TlGaAl3As5 (Imm2); r2SCAN; enthalpy of formation -0.4 eV/atom
MgZnSi2As4 (No. 7); HSE06; calculated band gap 1.8 eV
CoPt3Al4 (No. 146); PET-OMat-S (machine-learned potential); enthalpy of formation -0.9 eV/atom
cubic lithium antimonide, (001) in-plane biaxial strain of +3%; GW (G0W0@PBE); calculated minimum vertical band gap 2.991 eV; vs measured: Li3Sb (Fm-3m): smallest direct gap 3.1 eV (film, optical)
Cs2HgTe2 (No. 139); r2SCAN; E_onset (α = 10 μm⁻¹) 3.103 eV; optical reflectance for 589 nm light 14.44 %; n at 589 nm 2.226; extinction coefficient κ (λ = 589 nm) 0.003; n at 193 nm 1.670; extinction coefficient κ (λ = 193 nm) 1.228
Zr2SnN (R-3m); HSE06; cell volume per atom 17 Å³/atom
ScI3 (scandium triiodide) (No. 148), (0001) in-plane biaxial strain of +1.5%; LDA (remark: without LO-TO splitting); highest phonon wavenumber at q = 0 (without LO–TO splitting) 258 cm^-1
RbCrS2 (R3m), +1% biaxial strain in the (10-10) plane; PBEsol0 (remark: doubtful: the step to a band edge, which was taken from another method's bands, may not hold here); calculated band gap 3.0 eV
SnSi3 (No. 31); vdW-DF3-opt2; cell volume per atom 24 Å³/atom
TaV2C2 (Immm); PBEsol; enthalpy of formation -0.6 eV/atom
Nb2Ta3 (No. 12), in the Nb2Mo3 lattice; HSE06 (remark: without LO-TO splitting); highest phonon wavenumber at q = 0 (without LO–TO splitting) 213 cm^-1
Hf3ZnAl2 (No. 123); r²SCAN+rVV10+SOC; enthalpy of formation -0.3 eV/atom